DFT results

Calculations on monoclinic HfTi2V3N6 in C2/m, no. 12 (+1% axial strain in the [001] direction) with PBEsol yield an average volume per atom of 9.3 A^3/atom.
Calculations on anatase TiO2 (anatase-type starting geometry) with Buckingham (force field) yield an average volume per atom of 11.3 A^3/atom. As measured, it has a volume of 11.36 Å³/atom (diffraction).
Calculations on monoclinic ordered MoSi0.5Ge1.5 in Pm, no. 6 (at 5 GPa) with r2SCAN yield an average volume per atom of 14.9 A^3/atom.
Calculations on delta-TiH2 (+2.4% axial strain in the [111] direction) with LDA yield an average volume per atom of 6.8 A^3/atom. Measurements on unstrained TiH2 (Fm-3m) find a volume of 7.25 Å³/atom (diffraction).
Calculations on TiSe2 in P42/nmc with PET-OMAD-S (machine-learned potential) yield an average volume per atom of 20.6 A^3/atom. In experiments on TiSe2 (P-3m1), the volume is 21.60 Å³/atom (diffraction).
Calculations on tetragonal ordered Ta0.5Nb0.5Co3 in P4/mmm, no. 123 (-1% axial strain in the [100] direction) with LDA yield an average volume per atom of 11.2 A^3/atom.
With MACE-MPA-0 (machine-learned potential), we obtain for BN in Fm-3m an average volume per atom of 5.3 A^3/atom. Experimentally, BN (F-43m) has a volume of 5.91 Å³/atom (diffraction).
Calculations on cubic PbFCl in F-43m, no. 216 with PET-OMAD-S (machine-learned potential) yield an average volume per atom of 22.9 A^3/atom. In experiments on PbFCl (P4/nmm), the volume is 20.32 Å³/atom (diffraction).
With PBE, we obtain for orthorhombic BaCaTi2O6 in Imm2, no. 44 an average volume per atom of 12.9 A^3/atom.
Calculations on monoclinic GeSSe in Cc, no. 9 with PET-OMat-S+D3(BJ) (machine-learned potential) (remark: doubtful: it relaxed to a cell whose proportions differ from the given one's by over 8%) yield an average volume per atom of 24.5 A^3/atom.
With PET-OMat-S (machine-learned potential), we obtain for monoclinic Hf2ZrNiSi4 in Pm, no. 6 an average volume per atom of 16.3 A^3/atom.
Calculations on NiCu3 in Cmmm (+1.2% biaxial strain in the (100) plane) with PET-OMat-S (machine-learned potential) yield an average volume per atom of 11.6 A^3/atom.
With PBE+D3(BJ), we obtain for monoclinic ZrPtS4 in P2/m, no. 10 an average volume per atom of 19.7 A^3/atom.
Calculations on rhombohedral PbSnS3 in R3m, no. 160 (ε_biax = +2.4% in the (0001) plane) with rev-vdW-DF2 yield an average volume per atom of 24.6 A^3/atom.
Calculations on Na2In3Sn2Pb in Pmmm with PBEsol (remark: doubtful: the cell isn't fully relaxed) yield an average volume per atom of 26.3 A^3/atom.
With MACE-MPA-0 (machine-learned potential), we obtain for TiTaC2 in Pmmn (+0.8% uniaxial strain along [100]) an average volume per atom of 10.7 A^3/atom.
With LDA, we obtain for triclinic ordered ZrBr1.5Cl2.5 in P1, no. 1 (ε_biax = -1% in the (001) plane) an average volume per atom of 26.7 A^3/atom.
Calculations on B1 GdN (at 8 GPa) with SevenNet-l3i5 (machine-learned potential) yield an average volume per atom of 14.8 A^3/atom. When GdN (Fm-3m) at ambient pressure is measured, the volume is 15.62 Å³/atom (diffraction).
Calculations on Co2Pd2Mn in R3m (-2.4% biaxial strain in the (0001) plane) with PBEsol yield an average volume per atom of 12.4 A^3/atom.
Calculations on monoclinic Na2H2BiI in Pm, no. 6 with PBEsol yield an average volume per atom of 23.4 A^3/atom.
With PBEsol, we obtain for orthorhombic Fe3Pt2Ni3 in Pmmm, no. 47 an average volume per atom of 12.0 A^3/atom.
With r2SCAN, we obtain for tetragonal Li2PbGeS4 in I-42m, no. 121 an average volume per atom of 20.9 A^3/atom.
Calculations on trigonal ordered Sn0.25Ge0.625Si0.125 in P3m1, no. 156 (+2.25% axial strain in the [0001] direction) with LDA yield an average volume per atom of 25.0 A^3/atom.
With PW91, we obtain for NaI in Fm-3m (at 0.5 GPa) an average volume per atom of 33.7 A^3/atom. When NaI (Fm-3m) at ambient pressure is measured, the volume is 33.90 Å³/atom (diffraction).
Calculations on rhombohedral ordered InP0.25As0.75 in R3m, no. 160 (at 4 GPa) with PBE+D3 yield an average volume per atom of 26.6 A^3/atom.
With PET-OMAD-S (machine-learned potential), we obtain for Na2TaNbO6 in R3 (-0.5% uniaxial strain along [0001]) an average volume per atom of 11.9 A^3/atom.
Calculations on orthorhombic ReFePt2 in Pmmm, no. 47 with PBE (remark: not the ground state) yield an average volume per atom of 14.5 A^3/atom.
With PBEsol, we obtain for rhombohedral ordered ZnSe0.4Te0.6 in R3m, no. 160 an average volume per atom of 25.7 A^3/atom.
With PBE+D3(BJ), we obtain for Ga4Se3S in P3m1 an average volume per atom of 23.6 A^3/atom.
With PBE, we obtain for tetragonal ZrOS in P4/nmm, no. 129 (ε_biax = +1.5% in the (001) plane) an average volume per atom of 14.2 A^3/atom. Measurements on unstrained ZrOS (P213) find a volume of 15.40 Å³/atom (diffraction).
Calculations on orthorhombic Ta2NbSi6 in C222, no. 21 with LDA yield an average volume per atom of 14.2 A^3/atom.
With EAM (force field), we obtain for L10 AuPd in P4/mmm an average volume per atom of 15.8 A^3/atom.